Computed values

DFT (PBEsol) gives CsLi2TeCl in I4mm a cell volume per atom of 28.2 Å³/atom.
PBEsol+U gives SnFCl in P4/nmm a cell volume per atom of 18.8 Å³/atom. As measured, SnFCl (Pnma) has a volume of 22.59 Å³/atom (diffraction).
DFT (PBEsol) predicts that Li2YO6I in R-3 (under an applied pressure of 8 GPa) has a cell volume per atom of 10.8 Å³/atom.
r2SCAN-L predicts that SrAgO2 in P4/mmm has a cell volume per atom of 15.0 Å³/atom.
DFT (r2SCAN) predicts that ScAlN2 in P-4m2 (+1% biaxial strain in the (001) plane) has a cell volume per atom of 12.5 Å³/atom.
DFT (LDA) gives tetragonal platinum(II) sulfide (under an applied pressure of 9 GPa) a cell volume per atom of 16.9 Å³/atom. When PtS (P42/mmc) at ambient pressure is measured, the volume is 18.36 Å³/atom (diffraction).
r2SCAN+D3(BJ) gives La6LuScO2 in Fm-3m (+0.5% isotropic strain within the (001) plane) a cell volume per atom of 26.9 Å³/atom.
PET-MAD-S 1.6 (machine-learned potential) predicts that AgCu2I4 in P-42m (-1.2% isotropic strain within the (001) plane) has a cell volume per atom of 32.2 Å³/atom.
DFT (PBEsol) gives NiCoO2 in R-3m (+3.6% isotropic strain within the (0001) plane) a cell volume per atom of 9.8 Å³/atom.
DFT (r2SCAN) predicts that HfTiNbGe in P4mm has a cell volume per atom of 17.7 Å³/atom.
PET-OMat-S (machine-learned potential) gives lead diselenide (PbSe2) in P42/mnm a cell volume per atom of 32.2 Å³/atom.
MS0 gives Ni3Sn in P63/mmc a cell volume per atom of 12.3 Å³/atom. In the lab, Ni3Sn (P63/mmc) shows a volume of 12.89 Å³/atom (diffraction).